First-principles data

When Li₂TaNbO₆ (space group R3̄, rhombohedral) is calculated with revPBE, the calculated minimum direct band gap is 3.070 eV.

When NaLaZr₂O₆ (space group Amm2, orthorhombic) is calculated with r²SCAN (remark: doubtful: it includes the strain energy of another functional's geometry), the formation energy is -3.48 eV atom⁻¹.

When Zr₃CN (space group R3c, rhombohedral) (+3% equibiaxial strain in (0001), other strain components zero) is calculated with PBE, the D(E) averaged from about 0.2 eV below to about 0.2 eV above EF is 0.781 states/eV per atom.

We ran PBE+D4 on AlGaO₃ (space group Cm, monoclinic) and found that its formation energy is -2.35 eV atom⁻¹.

We ran LDA on a sheet of Mg2Cd2I5Cl3 and found that its conduction band minimum below the vacuum level is 4.02 eV.

When MnRh2In5 (space group P-1) is calculated with PBE, the maximum spin magnetic moment on a single atom is 3.460 μB.

When MgAl2O4 spinel (space group Fd-3m) is calculated with MACE-MPA-0 (machine-learned potential), the compression modulus is 186 GPa. Experiment gives it a bulk modulus of 202 GPa (spinel).

We ran r²SCAN on Ga2Al2SbPAs2 (space group Aem2) and found that its formation energy is -0.45 eV atom⁻¹.

When RuNiPtAl2 (space group I4mm) is calculated with MACE-MPA-0 (machine-learned potential) (remark: without LO-TO splitting), the highest phonon wavenumber at q = 0 (without LO–TO splitting) is 333 cm^-1.

When In4P3As (space group Amm2) is calculated with GW (G0W0@PBE), the calculated minimum direct band gap is 0.840 eV.

When wurtzite CuCl (space group P6₃mc, hexagonal) (-0.5% (0001) biaxial strain) is calculated with PW91, the lowest q = 0 optical phonon frequency ν_opt (minus sign if imaginary) is 41.78 cm^-1.

When TiMnGa₂ (space group Cmmm, orthorhombic) (+2.25% (001) biaxial strain) is calculated with PBEsol, the net spin moment is 0.60 μB/atom.

We ran PBEsol on NbWS₂Se₂ (space group Pm, monoclinic) and found that its D(E) averaged from about 0.4 eV below to about 0.4 eV above EF is 0.378 states/eV per atom.

When breithauptite (NiSb) (space group P6₃/mmc, hexagonal) (+2% axial strain in the [0001] direction) is calculated with MACE-MPA-0 (machine-learned potential), the lowest q = 0 optical phonon frequency ν_opt (minus sign if imaginary) is 118.6 cm^-1.

When Ti₅CoSb₂ (space group I4/mcm, tetragonal) (+3% equibiaxial strain in (100), other strain components zero) is calculated with r2SCAN+rVV10, the D(E) averaged from about 0.4 eV below to about 0.4 eV above EF is 1.245 states/eV per atom.

We ran PBE on a nanosheet of Al₂SeS (remark: doubtful) and found that its orientationally averaged effective hole mass (harmonic average) is 2.998 m_e.

We ran MACE-MPA-0 (machine-learned potential) on HfGeSi₂O₈ (space group Cmm2, orthorhombic) and found that its compression modulus is 241 GPa.

When InAl₃N₄ (space group Cm, monoclinic) is calculated with PBEsol, the volume per atom is 11.6 Å³/atom.

When NiZnO₂ (space group P1, triclinic) is calculated with PBE (remark: doubtful), the maximum spin magnetic moment on a single atom is 1.397 μB.

When Ba₂SrTi₃O₉ (space group Cmmm, orthorhombic) is calculated with PBE, the calculated minimum direct band gap is 1.949 eV.

We ran MS2 on PtNi₃SiGe₃ (space group Pm, monoclinic) (-1.6% (001) biaxial strain) and found that its D(E) averaged from about 0.2 eV below to about 0.2 eV above EF is 0.329 states/eV per atom.

When AlB2-type YB₂ (space group P6/mmm, hexagonal) (-3% strain along the [112̄0] axis, no transverse cell relaxation) is calculated with PBEsol, the D(E) averaged from about 0.2 eV below to about 0.2 eV above EF is 0.351 states/eV per atom, the mean carrier speed at the Fermi energy is 5.839 10⁵ m/s, the E_strained − E_unstrained is 13.77 meV atom⁻¹ and the σ (uniaxial, tension positive) is -12.52 GPa.

We ran PBEsol on rock-salt SnTe (space group Fm3̄m, cubic) (+0.8% axial strain in the [110] direction) and found that its E_strained − E_unstrained is 0.318 meV atom⁻¹ and its σ (uniaxial, tension positive) is 0.418 GPa.

When LaFeO₃ (space group R3̄c, rhombohedral) is calculated with PBEsol, the D(E) averaged from about 0.2 eV below to about 0.2 eV above EF is 0.549 states/eV per atom, the spin polarisation of the electronic states near the Fermi level is -63.88 %, the maximum spin magnetic moment on a single atom is 2.551 μB and the energy relative to the Pm3̄m phase is -13.88 meV atom⁻¹. In the lab, LaFeO3 (Pnma) shows an ordered moment of 3.77 μB (powder, for Fe, time-of-flight neutron diffraction).

We ran SCAN on MnFePt6 (space group P4/mmm) and found that its D(E) averaged from about 0.2 eV below to about 0.2 eV above EF is 0.580 states/eV per atom, its spin polarisation of the electronic states near the Fermi level is 7.99 % and its maximum spin magnetic moment on a single atom is 4.059 μB.

When CdZn₂Te₃ (space group I4̄m2, tetragonal) (shear strain of +3% between the [001] and [110] directions) is calculated with PBE, the calculated E_gap is 0.77 eV.

When YTaO4 (space group P-4m2) is calculated with PBE, the volume per atom is 11.7 Å³/atom. In the lab, YTaO4 (P2/c) shows a volume of 12.22 Å³/atom (diffraction).

When TaCo₂Al (space group P4/mmm, tetragonal) is calculated with PBE, the D(E) averaged from about 0.2 eV below to about 0.2 eV above EF is 0.479 states/eV per atom, the mean carrier speed at the Fermi energy is 3.359 10⁵ m/s, the spin polarisation of the electronic states near the Fermi level is 56.52 % and the maximum spin magnetic moment on a single atom is 0.997 μB. As measured, TaCo2Al (Fm-3m) has an ordered moment of 0.75 μB (for Co).

When In₂Ga₃AlP₆ (space group P3m1, trigonal) (lattice parameters set to In₂Ga₃AlAs₆ values) is calculated with r2SCANh, the calculated minimum direct band gap is 1.279 eV.

When Pd₂Ni₂GeSi₃ (space group Pm, monoclinic) is calculated with PBE, the unit cell dimension a is 5.566 angstrom, the unit cell dimension b is 3.381 angstrom, the c is 5.988 angstrom, the theoretical density is 7.178 g/cm^3, the nearest-neighbor distance averaged over all atoms is 2.381 angstrom and the interaxial angle β in the conventional cell is 90.22 °.

We ran r²SCAN on ZrTi₂Hf₂N₅ (space group R3m, rhombohedral) and found that its formation energy is -1.95 eV atom⁻¹.

We ran GLLB-SC on Ge₄SSe₃ (space group Pm, monoclinic) (+1% strain along the [001] axis, no transverse cell relaxation) and found that its electron band mass is 0.28 m_e.